r²SCAN+SOC predicts that Na substituting for Ti (15-fold site) in Ti5Si3 in P63/mcm (1 in 20) has a density of states N(E) averaged over approximately E_F ± 0.4 eV of 0.631 states/eV per atom.
MS-PBEl predicts that the (10-10) surface of Au3Ag3Al2 in P-62m (18.8 Å film) (remark: doubtful: it includes the strain energy of another functional's geometry) has a surface energy γ of 1.1 J/m^2.
MS-B86bl predicts that oxygen substituting for nitrogen in MgSr₃N in Pm-3m (1 in 8) has a density of states N(E) averaged over approximately E_F ± 0.4 eV of 0.749 states/eV per atom.
DFT-HSE06 gives the (010) surface plane of SnSrS₂ in Cm (8.8 Å film) a surface energy γ of 0.2 J/m^2.
DFT-r2SCAN gives the (11-20) surface plane of V₂NbC₂ in R-3m (9.0 Å film) a surface energy γ of 3.3 J/m^2.
PET-OMat-S (machine-learned potential) gives the (110) surface plane of NiPdHf in I4mm (11.6 Å film) a surface energy γ of 1.5 J/m^2.
DFT-PBEsol gives L21 AlCo₂Nb a magnetic moment per atom of 0.5 μ_B/atom. As measured, it has a saturation moment per atom of 0.3375 μB.
SevenNet-0 (machine-learned potential) gives the (11-20) surface of BeZn3S2Se2 in R3m (3.8 Å film) a surface energy γ of 0.3 J/m^2.
DFT-r2SCAN gives the (110) surface of HfAuCuZn in F-43m (6.7 Å film) a mean nearest-neighbor separation of 2.682 Å, a film thickness t from the outermost nuclear positions of 4.574 Å and a minimum interatomic distance of 2.653 Å.
DFT (LDA) predicts that neutral sulfur on the selenium site (site 8 of 9) in Sn₃Ti₂SSe₉ in P1 (30-atom cell) has a density of states N(E) averaged over approximately E_F ± 0.4 eV of 0.395 states/eV per atom.
HSE12s+SOC gives the (110) surface plane of WTaGe₂Si₂ in P4/mmm (6.9 Å film) a calculated bandgap energy of 0.0 eV.
DFT-r2SCAN predicts that Te substituting for Sb in In6P2As3Sb in P-4m2 (1 in 4) has a calculated occupied-unoccupied gap of 0.000 eV.